Sr8Ir4CoPt3 in R3m; LDA (remark: doubtful: it includes the strain energy of another functional's geometry); heat of formation: -0.27 eV per atom
Ca2TiSe4 in Cmmm; PBEsol; heat of formation: -1.55 eV per atom
SrPbTeO6 in P312; r²SCAN+D3(BJ) (remark: doubtful: it includes the strain energy of another functional's geometry); heat of formation: -1.74 eV per atom
Mn3Ga in Fm-3m; LAK (remark: not the ground state; doubtful: it includes the strain energy of another functional's geometry); heat of formation: 0.02 eV per atom
BaBiPO6 in P312; RPA@r²SCAN; heat of formation: -1.90 eV per atom
Be3Hg5S7Se in P3m1; PBEsol; heat of formation: -0.37 eV per atom
SrCuPb in P63/mmc; rev-vdW-DF2 (remark: doubtful: it includes the strain energy of another functional's geometry); heat of formation: -0.27 eV per atom
KCu2PSe4 in I222; PBEsol; heat of formation: -0.32 eV per atom
Mo3Pt5 in Pbam; BEEF-vdW; heat of formation: -0.19 eV per atom
Co2Fe in I4/mcm; MACE-MPA-0 (machine-learned potential); heat of formation: 0.28 eV per atom
Ca2ZnSi in Fm-3m; PET-OMat-S (machine-learned potential); heat of formation: -0.34 eV per atom
MgCd3Zn2S6 in Cm; optB88-vdW (remark: doubtful: it includes the strain energy of another functional's geometry); heat of formation: -0.99 eV per atom
Mg2Cu in Fm-3m; LDA; heat of formation: 0.18 eV per atom; vs measured: Mg2Cu (Fddd): formation enthalpy = -28.65 kJ/mol (calorimetry)
ordered Ge0.8Sn0.2S0.2Te0.4Se0.4 in C2/m; PBEsol; heat of formation: -0.18 eV per atom
ZrSc2Pt3Zn3 in Amm2; vdW-DF3-opt1 (remark: doubtful: it includes the strain energy of another functional's geometry); heat of formation: -0.90 eV per atom
MnCu3Te4 in P-43m; LDA; heat of formation: -0.03 eV per atom
MgSn2Bi2 in Cmc2_1; WC (remark: doubtful: it includes the strain energy of another functional's geometry); heat of formation: -0.06 eV per atom
Ir7Sn in Fm-3m; HSE06 (remark: doubtful: it includes the strain energy of another functional's geometry); heat of formation: -0.06 eV per atom
Sr2MgPBi in P4/mmm; r2SCAN; heat of formation: -0.92 eV per atom
Sr2SnCl8 in C2/m; LDA (remark: doubtful: it includes the strain energy of another functional's geometry); heat of formation: -1.94 eV per atom
Rb2PbBr4 in C2/m; RPA@r²SCAN; heat of formation: -1.67 eV per atom
Be4RuGe in F-43m; optPBE-vdW; heat of formation: -0.18 eV per atom
YMnC in P4_2/mmc; HSE06 (remark: not the ground state; doubtful); heat of formation: -0.18 eV per atom
CaRuCoO6 in P-31m; BEEF-vdW (remark: doubtful: it includes the strain energy of another functional's geometry); heat of formation: -1.36 eV per atom
C50H48N6Se2 in P-1; r²SCAN+D3(BJ); heat of formation: 0.00 eV per atom
BaCuSb in P63/mmc; r2SCAN; heat of formation: -0.84 eV per atom
Hg3S2Te in P63mc; r2SCAN; heat of formation: -0.15 eV per atom
Rh2CoAl2 in I4/mmm; PET-OMat-S (machine-learned potential); heat of formation: -0.44 eV per atom
Ba2AlO4 in I4/mmm; SCAN+rVV10; heat of formation: -2.94 eV per atom
Hf4CrCN4 in I4mm; MACE-MPA-0 (machine-learned potential); heat of formation: -1.41 eV per atom
Ag7Au in C2/m; PBEsol; heat of formation: -0.02 eV per atom
Zr3Ru3Si2Ge in P-62c; HSE06 (remark: doubtful: it includes the strain energy of another functional's geometry); heat of formation: -1.06 eV per atom